ordered Ta$_{0.5}$Nb$_{0.5}$AsO$_5$ in No. 99 was studied in SevenNet-0 (machine-learned potential), where its cell volume per atom equals 14 Å³/atom.

InGaAlAs$_3$ (11-20) in No. 156 (8.2-Å-thick slab) was studied in DFT (LDA) (remark: doubtful: it includes the strain energy of another functional's geometry), where its surface energy σ equals 0.8 J m-2.

CsInO$_2$ in No. 194 was studied in MACE-MPA-0 (machine-learned potential), where its cell volume per atom equals 18 Å³/atom.

In$_2$GaSbAs$_2$ (11-20) in No. 156 (4.3-Å-thick slab) was studied in DFT-PBEsol, where its EA equals 3.7 eV.

Neutral V$_{N}$ (site 4 of 6) in Y$_3$Sc$_2$InN$_6$ in No. 25 (supercell of 24 atoms) was studied in DFT-PBEsol, where its mean radial shift ⟨Δr⟩ of the defect's first neighbours (negative if inward) equals 0.045 Å and its largest displacement magnitude among host-lattice atoms equals 0.116 Å.

Within DFT (LDA), ordered GeS$_{0.5}$Se$_{0.25}$Te$_{0.25}$ in No. 6 is found to have a conduction-band effective mass of 0.31 m_e.

Ga$_{Ge}$ in GeSi$_3$C$_3$Sn in No. 156 (1 of 4 replaced) was studied in DFT (LDA), where its cell parameter a equals 3.318 Å, its lattice constant c equals 11.47 Å, its average distance from the dopant site to its 4 nearest neighbors equals 2.292 Å and its ΔV$_{atom}$/V$_{atom}$ equals -0.654 %.

Within DFT-r2SCAN, MgAu$_2$PbSn$_2$ in No. 160 (remark: doubtful: it includes the strain energy of another functional's geometry) is found to have a heat of formation of -0.2 eV per atom.

Within PET-OMat-S (machine-learned potential), MnCoS$_2$ (10-10) in No. 164 (5.7-Å-thick slab) is found to have a surface energy σ of 0.5 J m-2.

Na$_2$LiGa$_3$S$_3$Se$_3$ in No. 157 was studied in r2SCAN+D4 (remark: doubtful), where its harmonic average of the effective mass of holes over crystal directions equals 0.579 m_e.

ZrOs$_2$ in No. 194 was studied in DFT-r2SCAN, where its density of states N(E) averaged over approximately E$_F$ ± 0.4 eV equals 0.854 states/eV per atom.

Te$_{Se}$ (next to 2 Sn and 1 Zr) in ZrSnSe$_4$ in No. 10 (1 of 16 replaced) was studied in PBE+D3(BJ), where its cell parameter a equals 5.994 Å, its lattice constant b equals 3.788 Å, its lattice constant c equals 6.768 Å, its average distance from the dopant site to its 3 nearest neighbors equals 2.916 Å and its ΔV$_{atom}$/V$_{atom}$ equals 1.732 %.

A neutral Re vacancy in Re2C in P63/mmc (24-atom cell, C-rich) was studied in DFT-PBEsol, where its energy of formation equals 4.7 eV.

A two-dimensional (2D) nanosheet of H$_2$CrO$_2$ in No. 36 (1-layer) was studied in rVV10 (remark: not the ground state), where its ionization potential equals 2.8 eV.

gallium arsenide (11-20) in No. 194 (5.6-Å-thick slab) was studied in DFT-PBE, where its surface energy σ equals 0.4 J m-2. Measurements on GaAs (zinc-blende, F-43m) find a surface energy of 0.86 J/m² ((110) face).

Within HSE06@PBE, Al$_3$P$_2$As (100) in No. 119 (3.9-Å-thick slab) is found to have an ionization potential of 6.3 eV.

Within DFT-PBE, the (0001) surface of hexagonal-diamond Ge in P63/mmc (10.0 Å film, hydrogen-capped) is found to have a surface energy referenced to the bulk and molecular H$_2$ of 0.289 J m-2.

zinc blende Si$_{0.5}$Ge$_{0.5}$ (110) (H-passivated thin film, t = 7.9 Å) was studied in optB88-vdW, where its ionization potential equals 4.7 eV.

A neutral Se-on-S antisite (site 2 of 3) in W2S3Se in P3m1 (24-atom cell) was studied in B3LYP, where its calculated max. energy gap near E$_F$ equals 1.867 eV and its calculated energy of the lowest unoccupied state relative to the highest occupied state equals 1.867 eV.

Within DFT-PBE, wurtzite aluminum nitride (10-10) in No. 186 (13.5-Å-thick slab) is found to have a calculated energy gap of 2.7 eV. In the lab, bulk AlN (2H, P63mc) shows a band gap of 6.2 eV (direct).

ordered Sn$_{0.25}$Si$_{0.25}$Ge$_{0.5}$ (100) in No. 12 (H-passivated thin film, t = 13.7 Å) was studied in DFT-PBE, where its ionization potential equals 4.3 eV.

Within MACE-MPA-0 (machine-learned potential), rubidium hexabromotellurate in No. 225 is found to have a cell volume per atom of 38 Å³/atom.

NaFeAs in P4/nmm was studied in WC, where its density of states N(E) averaged over approximately E$_F$ ± 0.2 eV equals 0.535 states/eV per atom.

Bi$_{Sn}$ in Na$_3$Sn in No. 139 (1 of 8 replaced) was studied in DFT-r2SCAN, where its density of states N(E) averaged over approximately E$_F$ ± 0.4 eV equals 0.431 states/eV per atom.

A two-dimensional (2D) nanosheet of ordered Sn$_{0.5}$Ge$_{0.5}$Se$_{1.5}$S$_{0.5}$ was studied in PBE+D3(BJ), where its ionization potential equals 6.0 eV.

Within DFT-PBEsol, neutral Pb$_{Si}$ in Ru$_4$Pb$_3$Si in No. 146 (supercell of 32 atoms) is found to have a calculated energy of the lowest unoccupied state relative to the highest occupied state of 0.000 eV.

The (110) face of hafnon (hafnium silicate) (11.6-Å-thick slab) was studied in HSE06@PBE, where its ionization potential equals 9.2 eV.

ordered SrZr$_{0.5}$Ti$_{0.5}$O$_3$ in No. 225 was studied in rigid-ion Morse (force field), where its shear modulus (VRH average) equals 91.77 GPa, its polycrystalline Young's modulus (Hill) equals 233.9 GPa, its ν$_H$ equals 0.275, its longitudinal wave speed c$_L$ in a polycrystal equals 7.550 km/s, its transverse sound velocity v$_t$ of the polycrystalline aggregate equals 4.208 km/s and its elastic-constant Debye temperature T$_D$ equals 591.0 K.

The (100) surface of NbCrC in P4/nmm (6.2 Å film) was studied in DFT-PBEsol, where its surface energy σ equals 3.5 J m-2.

F$_{N}$ in hafnium nitride in No. 194 (1-in-18 doping, with -3% equibiaxial strain parallel to (0001)) was studied in DFT-PBE, where its cell parameter a equals 3.056 Å, its lattice constant c equals 5.585 Å, its average distance from the dopant site to its 6 nearest neighbors equals 2.348 Å and its ΔV$_{atom}$/V$_{atom}$ equals 0.906 %.

B2 RuAl in Pm-3m was studied in DFT-r2SCAN, where its cell parameter a equals 2.982 Å, its crystal density equals 8.015 g/cm3, its ⟨d$_{NN}$⟩ equals 2.583 Å and its average distance from Ru to its 8 nearest neighbors equals 2.583 Å. When it is measured, a = 2.992 Å (diffraction) and the density is 7.95 g/cm³ (B2).

MgCu$_2$ Laves phase was studied in DFT-PBE, where its cell parameter a equals 7.049 Å. Experimentally, it has a = 7.034 Å (C15).